{"compound": "IrCoMgS4 (001) surface", "space_group": "Imma", "system": "treated as non-magnetic", "method": "r2SCAN", "surface energy per unit area [J/m^2]": 0.94}
{"compound": "Ga2GeSe", "space_group": "P-4m2", "method": "G₀W₀@r2SCAN, with spin-orbit coupling where it matters, at 300 K", "m*_DOS (electrons, G0W0) [mₑ]": 0.11}
{"compound": "Be3ZnTe4", "space_group": "P-43m", "method": "r2SCAN", "κ_ph,a (300 K, r2SCAN BTE) [W m⁻¹ K⁻¹]": 24.18, "κ_ph(300 K) parallel to b from the Peierls–Boltzmann equation at the r²SCAN level [W m⁻¹ K⁻¹]": 24.18, "r2SCAN BTE lattice thermal conductivity along c at 300 K [W m⁻¹ K⁻¹]": 24.18, "phonon mean free path at 50% cumulative lattice thermal conductivity at 300 K (BTE, r2SCAN) [nm]": 140.9, "κ_L (avg., isotopically pure, 300 K, r2SCAN-BTE) [W m⁻¹ K⁻¹]": 27.29, "relative weight of four-phonon processes in the scattering of heat-conducting phonons at 300 K (r2SCAN Boltzmann transport) [%]": 8.3}
{"compound": "AlN (aluminium nitride)", "space_group": "Pbam", "method": "a learned potential, harmonic, on a structure that the potential relaxed and DFT didn't", "lowest zone-center optical phonon frequency (MLIP, imaginary shown as negative) [1/cm]": 90, "maximum phonon frequency at Γ from a machine-learned interatomic potential (no NAC) [1/cm]": 935, "lowest cell-doubling zone-boundary phonon frequency (MLIP, imaginary modes shown as negative) [1/cm]": 47, "frequency of the most unstable phonon mode with a machine-learned interatomic potential (negative, or 0 if all modes are stable) [1/cm]": 0, "phonon ω_max (MLIP) [1/cm]": 984, "mean phonon frequency ⟨ω⟩ (MLIP) [1/cm]": 536, "experimental value": "AlN (F-43m): highest zone-centre phonon = 646 cm⁻¹ (film, infrared spectroscopic ellipsometry)"}